DFT results

With r2SCAN+rVV10, we obtain for CdSnS2 (P-6m2) an enthalpy of formation of -0.41 eV atom⁻¹. With DFT-PBE, we obtain for SiGe (Pmma) (+1.2% biaxial strain in the (100) plane) a volume of 22.5 Å³ per atom. With r2SCAN+rVV10, we obtain for BaZn4Si3 (P4/mmm) a bulk modulus of 75 GPa. With r2SCAN+rVV10, we obtain for BN (P-6m2) (started as WC type) a density of states N(E) averaged over approximately EF ± 0.2 eV of 0.201 states/eV per atom, an average vF of 9.193 10⁵ m/s, an elastic tensor component C11 of -2576 GPa, an elastic tensor component C12 of 3433 GPa, an elastic tensor component C13 of 1.97 GPa and an elastic tensor component C33 of 1141 GPa. Experimentally, MgSe (zinc blende, F-43m) has a band gap of 4.05 eV (300 K). Calculations on rock salt MgSe with DFT-PBE yield a calculated direct gap Eg,dir of 2.546 eV. With DFT-PBE, we obtain for La6Rh4Co13 (Im-3m) a highest spin magnetic moment among all atomic sites of 1.470 Bohr magnetons. With rigid-ion Morse (force field), we obtain for SnGe3O8 (Immm) a volume of 10.0 Å³ per atom. When Co2FeAl (Fm-3m) is measured, the saturation moment per atom is 1.38 μB (at 4.2 or 5 K). Calculations on Co2FeAl (Cmcm) with DFT-PBEsol yield a net spin moment of 1.23 Bohr magnetons per atom. Calculations on PbSiP2 (P3m1) (+1.6% biaxial strain in the (0001) plane, other dimensions held) with PBE+D3(BJ) yield a mean nearest-neighbour (NN) spacing of 2.360 Å, a shortest Pb–neighbor distance in the first coordination shell of 2.645 Å and a maximum first-shell bond length around lead of 2.645 Å. With DFT-PBE, we obtain for Ga5AlN6 (P31m) (+0.75% biaxial strain in the (0001) plane) a lowest Γ-point phonon frequency excluding acoustic modes (imaginary reported as negative) of 144.8 cm-1, a mean high-frequency relative permittivity of 5.755, a polarization-averaged long-wavelength refractive index of 2.399 and a birefringence (ne − no) of 0.025. With SevenNet-l3i5 (machine-learned potential), we obtain for PbZnSb4O12 (P-31m) an elastic tensor component C44 of 31.36 GPa. Calculations on TaMoIr3Co3 (Amm2) (-0.75% biaxial strain in the (010) plane) with DFT-PBEsol yield a lattice parameter a of 4.229 Å, a lattice parameter b of 5.400 Å, a lattice constant c of 9.084 Å, a density of 16.50 g/cm³, a mean nearest-neighbour (NN) spacing of 2.549 Å and a shortest Co–neighbor distance in the first coordination shell of 2.505 Å. In experiments on AgSbTe2 (Fm-3m), the formation enthalpy is -44.5 kJ/mol (298 K, EMF). Calculations on AgSbTe2 (R-3m) with DFT (r2SCAN) (remark: doubtful: it includes the strain energy of another functional's geometry) yield an enthalpy of formation of -0.08 eV atom⁻¹. With PBE+D3(BJ), we obtain for AlCl3 (C2/m) (-1% biaxial strain in the (001) plane) a calculated direct gap Eg,dir of 5.193 eV. In the lab, FeAsS (P21/c) shows a volume of 14.62 Å³/atom (diffraction). Calculations on arsenopyrite (FeAsS) with DFT (r2SCAN) yield a volume of 14.2 Å³ per atom. With PBE+D3, we obtain for Al4TeSe2S (P3m1) a mh* (harmonic average over directions) of 0.316 mₑ.